Calculated properties

Calculations on W₂Fe₃Si (tungsten iron silicide) (P6₃/mmc, no. 194) with r²SCAN yield a density of states within about 0.4 eV of the Fermi energy of 0.479 states/eV per atom, a spin polarization ratio near the Fermi energy of 11.25 % and a largest on-site spin moment of 2.549 μ_B.
Calculations on a neutral vacant lanthanum site (VLa) in BaLaPd₂As₂ (barium lanthanum palladium arsenide) (P3̄m1, no. 164) (24 atoms per supercell) with vdW-DF-cx yield a density of states within about 0.4 eV of the Fermi energy of 0.712 states/eV per atom.
Calculations on a two-dimensional structure of Zr₃TiSe₈ (zirconium titanium selenide) (R3̄m, no. 166) (1-layer) with HSE06+D3 yield an ionization energy of 5.99 eV.
Calculations on vanadium on the tungsten site (next to 4 Ag, 4 Al and 4 Cu) in W-Ag-Cu-Al compound W₂Ag₂CuAl₃ (P4mm, no. 99) (1-in-8 replacement) with PET-OMat-S (machine-learned potential) yield a substitution energy E_sub of -0.87 eV.
With BEEF-vdW, we obtain for the yttrium niobate (010) surface (P2/c, no. 13) (10.8 Å thick film) a calculated lowest direct band-gap energy E_dir of 3.457 eV. In the lab, bulk YNbO4 (monoclinic fergusonite, C2/c) shows a band gap of 4.56 eV (powder, 300 K, diffuse reflectance).
With r²SCAN+D3(BJ)-ATM+SOC, we obtain for the MgZn₃Se₃Te (112̄0) surface (R3m, no. 160) (4.1 Å thick film) (remark: doubtful: it includes the strain energy of another functional's geometry) a surface energy per unit area of 0.40 J m⁻².
Calculations on the Sr-In-Ga compound SrIn₆Ga₂ (P4/mmm, no. 123) with r²SCAN+SOC yield a density of states within about 0.4 eV of the Fermi energy of 0.406 states/eV per atom.
Calculations on a (0001) film of MnIr2Al4 (about 13 Å thick (on the ordered crystal's own axes), with Ga for the outermost Al) with LDA yield a calculated band-gap energy of 0.00 eV.
Calculations on Mg substituting for Zn (site 2 of 3) in Y2AgZn4Al3 (C222) (1 in 12) with BEEF-vdW (remark: doubtful) yield a density of states within about 0.4 eV of the Fermi energy of 0.403 states/eV per atom.
With PBEsol, we obtain for the Nb-Pt-Pd compound NbPt₄Pd₂ (C2/m, no. 12) a volume per atom of 15.1 Å³/atom.
Calculations on Rb₂AgRhCl₆ (rubidium silver rhodium chloride) (P3̄m1, no. 164) with PET-OMat-S+D3(BJ) (machine-learned potential) yield a stiffness matrix element C44 of 0.46 GPa and a Voigt-Reuss-Hill Poisson ratio ν_VRH of 0.370.
With PBEsol+SOC, we obtain for GdNi₄Si (gadolinium nickel silicide) (Cmmm, no. 65) a calculated band-gap energy of 0.00 eV.
Calculations on the (010) surface of HgSbTeI (Cm) (6.4 Å film) with HSE06 yield a calculated band-gap energy of 1.50 eV.
With MS-PBEl, we obtain for Ge substituting for C (site 3 of 3) in Cu2C3S3 (P-1) (1 in 12) (remark: doubtful: the average over energy may be far from the value at the Fermi level itself, and can even change the other way) a density of states within about 0.4 eV of the Fermi energy of 0.213 states/eV per atom.
Calculations on neutral platinum on the copper site (PtCu) in Mg-Pt-Cu compound Mg₄PtCu (I422, no. 97) (48 atoms per supercell) with r²SCAN yield a density of states within about 0.4 eV of the Fermi energy of 0.362 states/eV per atom.
Calculations on sulfur on the phosphorus site (SP) in SrRh₂P₂ (strontium rhodium phosphide) (I4/mmm, no. 139) (1-in-10 replacement) with PBEsol yield a density of states within about 0.4 eV of the Fermi energy of 0.551 states/eV per atom.
Calculations on the (100) surface of YPt5Al2 (I4/mmm) (4.1 Å film) with r²SCAN yield a WF of 4.37 eV.
With HSE06, we obtain for a (100)-cut slab of Zr-Ag-Al compound ZrAgAl (approximately 11 Å thick) a density of states within about 0.2 eV of the Fermi energy of 0.548 states/eV per atom.
With SCAN+rVV10, we obtain for LiAg3Lu4Te8 (P-3m1) an electron effective mass of 0.45 m_e.
Calculations on SnSc₂Te₄ (tin scandium telluride) (F222, no. 22) with HSE06 yield a calculated band-gap energy of 0.82 eV.
With PBEsol+DMFT, we obtain for the (100) facet of Mn-Ga compound MnGa₃ (P4₂/mnm, no. 136) (9.2 Å thick film) a largest screened d-shell local moment in the paramagnetic phase of 3.041 μ_B and an instantaneous d-shell moment (maximum over sites) of 3.288 μ_B.
With GAM, we obtain for a neutral V vacancy (site 1 of 2) in V2Mn4GeSi (P4/mmm) (32-atom cell) (remark: doubtful) a density of states within about 0.4 eV of the Fermi energy of 0.658 states/eV per atom, a spin polarization ratio near the Fermi energy of -39.90 %, a total spin magnetic moment of the cell of 13.04 μ_B and a largest on-site spin moment of 2.003 μ_B.
Calculations on the Ni-Pd-In-Sn compound NiPd₅InSn (Amm2, no. 38) with PBEsol yield a ΔHf of -0.41 eV/atom.
With PBEsol, we obtain for the In₂SbSe (110) surface (P4/mmm, no. 123) (8.9 Å thick film) (remark: doubtful) a density of states within about 0.2 eV of the Fermi energy of 0.255 states/eV per atom.